Calculations on ordered W₀.₅Mo₀.₅Se₂ (Pmmn, #59) (-1.5% uniaxial strain parallel to [001]) with DFT (LDA) yield a theoretical VBM–CBM gap of 0.78 eV. Experimentally, W0.5Mo0.5Se2 (monolayer, P63/mmc) has an optical gap of 1.57 eV (monolayer, 300 K, photoluminescence).